First-principles data

r2SCAN predicts that Fe3 Sb2 Ti2 (space group R3m, No. 160) has a maximum on-site magnetic moment of 1.53 μ_B, a μ_0M_s of 0.00 T, a Fermi-level spin polarization magnitude of 0.0 % and an energy of the lowest non-ferromagnetic order relative to the ferromagnetic state of -37 meV per magnetic atom.
r2SCAN predicts that ScTc (space group Pm-3m) (remark: the magnetic order is undecided) has a maximum on-site magnetic moment of 0.90 μ_B, a μ_0M_s of 0.34 T, a Fermi-level spin polarization magnitude of 41 % and an energy of the lowest non-ferromagnetic order relative to the ferromagnetic state of 2 meV per magnetic atom.
r2SCAN gives UMoB2 (space group Pnma) a maximum on-site magnetic moment of 1.46 μ_B, a μ_0M_s of 0.00 T, a Fermi-level spin polarization magnitude of 0.0 % and an energy of the lowest non-ferromagnetic order relative to the ferromagnetic state of -11.8 meV per magnetic atom.
r2SCAN gives MoZn9 (space group R3m) (remark: the magnetic order is undecided) a maximum on-site magnetic moment of 0.47 μ_B, a μ_0M_s of 0.04 T, a Fermi-level spin polarization magnitude of 9 % and an energy of the lowest non-ferromagnetic order relative to the ferromagnetic state of 4.6 meV per magnetic atom.
r2SCAN gives Cs1 Ni2 Te2 (space group I4/mmm, No. 139) a maximum on-site magnetic moment of 0.53 μ_B, a μ_0M_s of 0.00 T, a Fermi-level spin polarization magnitude of 0.0 % and an energy of the lowest non-ferromagnetic order relative to the ferromagnetic state of -9 meV per magnetic atom.
r2SCAN gives antiperovskite Mn₃PdN (space group Pm-3m, No. 221) a maximum on-site magnetic moment of 3.32 μ_B, a μ_0M_s of 0.00 T, a Fermi-level spin polarization magnitude of 0.0 % and an energy of the lowest non-ferromagnetic order relative to the ferromagnetic state of -104 meV per magnetic atom.
r2SCAN gives Cd4 Pa3 Pt2 (space group P-62m, No. 189) (remark: the magnetic order is undecided) a maximum on-site magnetic moment of 0.88 μ_B, a μ_0M_s of 0.00 T, a Fermi-level spin polarization magnitude of 0.0 % and an energy of the lowest non-ferromagnetic order relative to the ferromagnetic state of -2.1 meV per magnetic atom.
r2SCAN gives C4 Mo1 Sc3 (space group Immm, No. 71) a maximum on-site magnetic moment of 0.33 μ_B, a μ_0M_s of 0.00 T, a Fermi-level spin polarization magnitude of 0.0 % and an energy of the lowest non-ferromagnetic order relative to the ferromagnetic state of -9 meV per magnetic atom.
r2SCAN predicts that Ru2MoGa (space group Fm-3m) has a maximum on-site magnetic moment of 0.58 μ_B, a μ_0M_s of 0.00 T, a Fermi-level spin polarization magnitude of 0.0 % and an energy of the lowest non-ferromagnetic order relative to the ferromagnetic state of -10.2 meV per magnetic atom.
r2SCAN gives Sb1 Zr1 (space group Cmcm, No. 63) (remark: the magnetic order is undecided) a maximum on-site magnetic moment of 0.08 μ_B, a μ_0M_s of 0.03 T, a Fermi-level spin polarization magnitude of 28 % and an energy of the lowest non-ferromagnetic order relative to the ferromagnetic state of 1 meV per magnetic atom.
r2SCAN predicts that Ga2 Hf1 Ti1 V2 (space group Amm2, No. 38) has a maximum on-site magnetic moment of 0.28 μ_B, a μ_0M_s of 0.02 T, a Fermi-level spin polarization magnitude of 5 % and an energy of the lowest non-ferromagnetic order relative to the ferromagnetic state of 1 meV per magnetic atom.
r2SCAN gives N4 Nb1 Zn3 (space group P-43m, No. 215) a maximum on-site magnetic moment of 0.19 μ_B, a μ_0M_s of 0.12 T, a Fermi-level spin polarization magnitude of 96 % and an energy of the lowest non-ferromagnetic order relative to the ferromagnetic state of 8 meV per magnetic atom.
r2SCAN predicts that Cu3 Lu5 Ni1 Y1 (space group Cm, No. 8) has a maximum on-site magnetic moment of 0.11 μ_B, a μ_0M_s of 0.06 T and a Fermi-level spin polarization magnitude of 7 %.
r2SCAN gives Co1 Mo1 P1 (space group P4/nmm, No. 129) a maximum on-site magnetic moment of 0.51 μ_B, a μ_0M_s of 0.01 T and a Fermi-level spin polarization magnitude of 39 %.
r2SCAN+rVV10 predicts that perovskite potassium trifluorocuprate(II) (space group I4/mcm, No. 140) has a maximum on-site magnetic moment of 0.73 μ_B, a μ_0M_s of 0.00 T and an energy of the lowest non-ferromagnetic order relative to the ferromagnetic state of -51 meV per magnetic atom. When it is measured, the ordered moment is 0.54 μB (tetragonal D4h^18, for Cu, 4.2 K).
r2SCAN gives LaPd3B2 (space group P6/mmm) (remark: the magnetic order is undecided) a maximum on-site magnetic moment of 0.18 μ_B, a μ_0M_s of 0.04 T, a Fermi-level spin polarization magnitude of 0.0 % and an energy of the lowest non-ferromagnetic order relative to the ferromagnetic state of 0.0 meV per magnetic atom.
r2SCAN gives As2 Ca1 Fe1 Li1 (space group P2₁/c, No. 14) a maximum on-site magnetic moment of 3.24 μ_B, a μ_0M_s of 0.00 T and an energy of the lowest non-ferromagnetic order relative to the ferromagnetic state of -367 meV per magnetic atom.
r2SCAN gives Ca1 P4 Y5 (space group P-3m1, No. 164) (remark: the magnetic order is undecided) a maximum on-site magnetic moment of 0.06 μ_B, a μ_0M_s of 0.00 T, a Fermi-level spin polarization magnitude of 0.0 % and an energy of the lowest non-ferromagnetic order relative to the ferromagnetic state of 1 meV per magnetic atom.
r2SCAN predicts that Mg1 Sc1 Zr2 (space group P3m1, No. 156) has a maximum on-site magnetic moment of 0.39 μ_B, a μ_0M_s of 0.00 T, a Fermi-level spin polarization magnitude of 0.0 % and an energy of the lowest non-ferromagnetic order relative to the ferromagnetic state of -1 meV per magnetic atom.
r2SCAN+U gives Cr1 F5 Li2 (space group C2/m, No. 12) a maximum on-site magnetic moment of 2.38 μ_B, a μ_0M_s of 0.00 T and an energy of the lowest non-ferromagnetic order relative to the ferromagnetic state of -17 meV per magnetic atom.
r2SCAN predicts that orthorhombic manganese monophosphide has a maximum on-site magnetic moment of 2.25 μ_B, a μ_0M_s of 0.00 T, a Fermi-level spin polarization magnitude of 0.0 % and an energy of the lowest non-ferromagnetic order relative to the ferromagnetic state of -26 meV per magnetic atom. Measurements on it find an ordered moment of 1.3 μB (for Mn) and a saturation moment per atom of 0.65 μB (MnP type, saturation magnetisation).
r2SCAN gives Ga1 Ir2 Mn1 (space group Fm-3m, No. 225) a maximum on-site magnetic moment of 3.78 μ_B, a μ_0M_s of 0.00 T, a Fermi-level spin polarization magnitude of 0.0 % and an energy of the lowest non-ferromagnetic order relative to the ferromagnetic state of -19 meV per magnetic atom.
r2SCAN gives LaSi (space group Cmcm) a maximum on-site magnetic moment of 0.16 μ_B, a μ_0M_s of 0.00 T, a Fermi-level spin polarization magnitude of 0.0 % and an energy of the lowest non-ferromagnetic order relative to the ferromagnetic state of -14 meV per magnetic atom.
r2SCAN gives Fe8 Hf1 Zr3 (space group R3m, No. 160) a maximum on-site magnetic moment of 2.51 μ_B, a μ_0M_s of 0.94 T, a Fermi-level spin polarization magnitude of 2 % and an energy of the lowest non-ferromagnetic order relative to the ferromagnetic state of 78 meV per magnetic atom.